Calculated properties

HSE06@PBE run on Mg2STe (space group P4/mmm) finished: theoretical band gap E_g = 1.74 eV
PBEsol run on cubic ZnMn2Se4 (space group No. 227), +1% uniaxial strain along [001] finished: DOS within ~0.4 eV of E_F = 0.520 states/eV per atom, spin polarisation near the Fermi level = 27.36 %, maximum site-projected spin moment = 3.531 μ_B, E_strain = 0.126 meV/atom, axial stress under uniaxial loading (tensile positive) = 0.313 GPa
r²SCAN+SOC run on rhombohedral TlInNP (space group No. 160), at 3 GPa finished: theoretical band gap E_g = 0.00 eV
PBE run on monoclinic Nb3VO8 (space group No. 10) finished: atomic volume = 11.6 A^3/atom
PET-OMat-S (machine-learned potential) run on Cu2NF (space group P-4m2) finished: atomic volume = 11.9 A^3/atom
r²SCAN+D3(BJ) run on rhombohedral AsI3 (space group No. 148), +1.6% uniaxial strain along [1-100] finished: theoretical direct band gap = 2.405 eV
HSE06@PBE run on orthorhombic CaAl2HfO6 (space group No. 44), -1.2% uniaxial strain along [100] finished: theoretical band gap E_g = 6.15 eV
PBEsol run on tetragonal LaCuOS (space group No. 129), +2% biaxial strain in the (001) plane finished: unit-cell edge length a = 4.015 Å, c lattice constant = 8.194 Å, mass density = 6.299 g cm⁻³, ⟨d_NN⟩ = 2.373 Å, distance from sulfur to the closest atom in its first coordination shell = 2.392 Å, maximum first-shell S–neighbour separation r_max = 2.392 Å; vs measured: unstrained LaCuOS (P4/nmm): a = 3.996, c = 8.517 Å (powder, X-ray diffraction); unstrained LaCuOS (P4/nmm): density 6.14 g/cm³ (measured density)
LDA run on rhombohedral Y2Sc2GaN5 (space group No. 160) (remark: doubtful: it includes the strain energy of another functional's geometry) finished: E_f = -1.76 eV atom⁻¹
PET-OMat-S (machine-learned potential) run on Na2Zn3GeAs4 (space group C222) finished: lowest Γ-point phonon frequency excluding acoustic modes (imaginary reported as negative) = 36.73 cm^-1
MACE-MPA-0 (machine-learned potential) run on tetragonal PbAu2Se4 (space group No. 88) finished: G_VRH = 8.22 GPa, Young's modulus (Voigt–Reuss–Hill average) = 23.01 GPa, C11 = 40.72 GPa, C12 = 26.21 GPa, C13 = 42.59 GPa, C33 = 96.80 GPa
PET-MAD-S 1.6 (machine-learned potential) run on Sn4SiGe3 (space group P3m1), +3% biaxial strain in the (0001) plane, other dimensions held finished: E_strain = 19.26 meV/atom, average in-plane stress (σ_xx + σ_yy)/2 (tensile > 0) = 3.415 GPa
PBE run on tetragonal TaTiWC3 (space group No. 107) finished: DOS within ~0.2 eV of E_F = 0.319 states/eV per atom, direction-averaged Drude plasma frequency = 5.948 eV, unscreened plasma energy in the basal plane = 6.829 eV, unscreened plasma frequency along c = 3.585 eV, orientation-averaged ρλ product = 9.609 10⁻¹⁶ Ω m², (ρλ)_ab = 7.419 10⁻¹⁶ Ω m²
r2SCAN run on orthorhombic NaLiSb2Se4 (space group No. 25), +1% uniaxial strain along [001] finished: maximum first-shell Li–neighbour separation r_max = 2.857 Å, average lateral strain = -0.153 %
r²SCAN+rVV10 run on L12 PdAu3 finished: atomic volume = 16.5 A^3/atom
rev-vdW-DF2 run on rhombohedral GaS (space group No. 166) finished: theoretical band gap E_g = 1.33 eV; vs measured: GaS (3-layer polytype, R-3m): band gap 2.55 eV (film, room-temperature photoluminescence)
HSE06 run on rhombohedral perovskite LaAlO3, at 12 GPa finished: theoretical direct band gap = 5.430 eV; vs measured: LaAlO3 (perovskite, R-3c) at ambient pressure: band gap 5.6 eV
rev-vdW-DF2 run on SnGeO4 (space group Cmmm), at 5 GPa finished: atomic volume = 11.0 A^3/atom
LDA (VWN) run on monoclinic Co5Pd2 (space group No. 12), +3% biaxial strain in the (100) plane finished: DOS within ~0.2 eV of E_F = 1.119 states/eV per atom, spin polarisation near the Fermi level = -71.64 %, maximum site-projected spin moment = 1.808 μ_B
LDA run on trigonal GeIn3SbSe7 (space group No. 156) (remark: doubtful: the gap is so narrow that the bands may be crossed or inverted) finished: theoretical direct band gap = 0.421 eV
AM05 run on Ag5As (space group R32) finished: density of states at the Fermi level = 0.262 states/eV per atom
PBEsol run on orthorhombic ordered Ge0.5Si0.5O2 (space group No. 20) finished: static dielectric constant ε_0 = 4.8
PBE run on monoclinic Ge3C (space group No. 10) finished: mass density = 5.218 g cm⁻³, ⟨d_NN⟩ = 2.035 Å, unit-cell edge length a = 6.067 Å, unit-cell edge length b = 3.661 Å, c lattice constant = 6.590 Å, lattice angle β of the conventional cell = 90.60 deg
LDA run on trigonal ordered ZnS0.75Se0.25 (space group No. 156), +1% uniaxial strain along [0001] finished: unit-cell edge length a = 3.777 Å, c lattice constant = 12.54 Å, mass density = 4.681 g cm⁻³, ⟨d_NN⟩ = 2.311 Å, distance from selenium to the closest atom in its first coordination shell = 2.371 Å, maximum first-shell Se–neighbour separation r_max = 2.421 Å